Q: What does r2SCAN+rVV10 give for LaTa3O9 [Cmcm]?
A: The ΔH_f is -3.31 eV atom⁻¹.

Q: What does DFT (r2SCAN) give for Ni₇GeSi₁₆ [Fm-3m]?
A: The ΔH_f is -0.17 eV atom⁻¹.

Q: What does r2SCAN+U give for Sr₁₆Mn₇RuMo₈O₄₈ [P-1]?
A: The ΔH_f is -2.62 eV atom⁻¹.

Task: estimate the DFT (r2SCAN) result for Zr4HO [I41md].
Answer: ΔH_f -1.15 eV atom⁻¹

Q: What does r2SCAN+rVV10 give for chalcopyrite CuInS2 [I-42d]?
A: The ΔH_f is -0.63 eV atom⁻¹.
Measurements on CuInS2 (I-42d) find a formation enthalpy of -222 kJ/mol, or -0.574 eV per atom (give or take 0.034, from 902 to 1,110 K, by Knudsen-cell mass spectrometry).

Task: estimate the DFT (r2SCAN) result for LaPrS₃ [Pnma].
Answer: ΔH_f -2.46 eV atom⁻¹

Task: estimate the DFT (PBEsol) result for Lu2NiIn2Sn4 [Cmmm].
Answer: ΔH_f -0.41 eV atom⁻¹

Q: What does r2SCAN+rVV10 give for Rb₂S₃ [Cmc2₁]?
A: The ΔH_f is -0.97 eV atom⁻¹.